Computed values

1. Lu6RhBi2 (P-62m): r²SCAN shear modulus μ 33 GPa, Young's modulus of elasticity 86 GPa
2. FeMn3 (Immm): r²SCAN volume per atom 12.6 Å³ per atom
3. CoRuSe4 (P21/c): r²SCAN density 7.54 g/cc, energy relative to the most stable decomposition products 22 meV per atom, cohesion energy 3.93 eV atom⁻¹, DOS at E_F 0.25 per eV per atom
4. ordered Ga0.25Al0.75N (Pmn21): r²SCAN volume per atom 10.6 Å³ per atom
5. C5N6 (P3221): r²SCAN r2SCAN high-frequency relative permittivity 2.92
6. Cd2O7Rb2Si2 (20-21) surface (P-31m): r²SCAN+rVV10 surface energy per unit area 0.84 J/m²
7. ordered Mg0.125Cd0.875Te (F-43m): HSEsol clamped-ion dielectric permittivity ε(∞) 6.87, lowest optical phonon frequency at Γ 30 1/cm, maximum zone-center phonon frequency with LO-TO splitting 255 1/cm
8. C2FeHo (Amm2): r²SCAN shear modulus μ 97 GPa, Young's modulus of elasticity 242 GPa
9. AlB2BiO6 (R-3): r²SCAN (remark: without LO-TO splitting) top zone-centre optical mode 1264 1/cm
10. alpha-Bi2O2(SeO3) (Aem2): HSE06 volume per atom 16.5 Å³ per atom; vs experiment: volume = 15.91 Å³/atom (293 K, diffraction)
11. Hf2O6Ti (P42/mnm): the Bethe-Salpeter equation (on r²SCAN's bands) S_1 exciton binding energy (BSE) 0.701 eV, exciton singlet–triplet splitting 78.2 meV, energy of the first bright exciton relative to the lowest singlet exciton 435 meV
12. NbSnTi2 (P42/mmc): r²SCAN, for the best-conducting or the mean polarisation (remark: above a zero of ε1 at 2.63 eV that is too damped to count) first plasmon energy E_p (best-conducting or mean polarisation) 17.43 eV
13. BeMgSb4Si2 (I-4): derived from AMSET without the carriers' screening of phonons (r²SCAN's bands fitted to HSE06's, with spin-orbit coupling), and from the phonons' Boltzmann equation (r²SCAN) dimensionless figure of merit at 900 K, optimized over hole concentration, with the phonon thermal conductivity scaled from 300 K 0.612
14. CFe2SiTh (Cmcm): r²SCAN density 8.57 g/cc, energy relative to the most stable decomposition products -34 meV per atom, cohesion energy 5.94 eV atom⁻¹, DOS at E_F 0.14 per eV per atom
15. Ag2BeS4Si (Pc): r²SCAN+rVV10 (remark: without LO-TO splitting) top zone-centre optical mode 564 1/cm
16. CaPd2P2 (I4/mmm): r²SCAN density 6.28 g/cc, energy relative to the most stable decomposition products -3 meV per atom, cohesion energy 4.34 eV atom⁻¹, DOS at E_F 0.35 per eV per atom
17. ordered CdSnAs0.5P1.5 (C2): r²SCAN density 4.99 g/cc, energy relative to the most stable decomposition products 2 meV per atom, cohesion energy 2.89 eV atom⁻¹
18. pyrochlore lanthanum hafnium oxide: PBEsol clamped-ion dielectric permittivity ε(∞) 4.71, lowest optical phonon frequency at Γ 53 1/cm, maximum zone-center phonon frequency with LO-TO splitting 747 1/cm, mean polar phonon frequency 169 1/cm
19. monoclinic MoO6Y2: Boltzmann equation in r²SCAN relative coherence contribution to the lattice thermal conductivity at room temperature (BTE, r2SCAN) 20.98 %, highest-to-lowest directional ratio of lattice thermal conductivity κ_l at room temperature obtained by solving the BTE with r2SCAN force constants 1.46, 300 K lattice thermal conductivity (LTC) in the lowest-κ direction from r2SCAN Boltzmann transport calculations 2.54 W m⁻¹ K⁻¹, average frequency-normalised phonon linewidth at room temperature (Boltzmann transport, r2SCAN) 2.37 %, r2SCAN direction-averaged lattice thermal conductivity κ_L at room temperature 3.02 W m⁻¹ K⁻¹
20. LaZnSn (P63/mmc): Meep, on r²SCAN wire-grid extinction ratio (ER) at λ = 365 nm 28.2 dB, wire-grid polarizer transmittance at 365 nm 66 %
21. Mg3MoO6 (R-3): r²SCAN clamped-ion dielectric permittivity ε(∞) 4.29, lowest optical phonon frequency at Γ 108 1/cm, maximum zone-center phonon frequency with LO-TO splitting 829 1/cm
22. BaGa2SiSe6 (P1): r²SCAN net spin moment 0.00 Bohr magnetons per atom
23. As4BeMgSn2 (I-4): B3LYP theoretical energy gap 1.36 eV
24. CuInMgTe3 (C2221), temperature: 600, bands: hse06, carriers: holes, doping: 19: AMSET without the carriers' screening of phonons (r²SCAN's bands fitted to HSE06's, with spin-orbit coupling) hole mobility at 600 K (AMSET) 38 cm²/(V s), AMSET hole mobility along the second-best axis at 600 K 40 cm²/(V s), polar optical phonon (POP) fraction of intrinsic hole scattering at 600 K 97 %, inverse hole lifetime due to polar phonons in the impurity-free crystal at 600 K 70.2 per ps, μ_h (p = 10¹⁹ cm⁻³, 600 K, AMSET) 30 cm²/(V s), σ (p = 10¹⁹ cm⁻³, 600 K, AMSET) 49 S/cm
25. FNa5Nd4O16Si4 (I-4): r²SCAN r2SCAN high-frequency relative permittivity 3.01
26. CaGaO(BO3) (Ccc2): r²SCAN r2SCAN-BTE phonon thermal conductivity at room temperature, maximised over all directions 3.90 W m⁻¹ K⁻¹
27. LiNd2S3 (Immm): r²SCAN (remark: 4f moments left out) net spin moment 0.00 Bohr magnetons per atom
28. Er2In2NiSn4 (151) surface (Cmmm), no spin: r²SCAN+rVV10 surface energy per unit area 1.14 J/m²
29. Cu4Se4Ti (P-43m): r²SCAN shear modulus μ 32 GPa, Young's modulus of elasticity 83 GPa
30. GeH3Cl (Cmc21): HSE06 theoretical energy gap 5.88 eV
31. Ca2Ir2Si (C2/c): r²SCAN+rVV10 K_0 109 GPa
32. N5TiY4 (001) surface (I4/mmm): r²SCAN surface energy per unit area 0.99 J/m²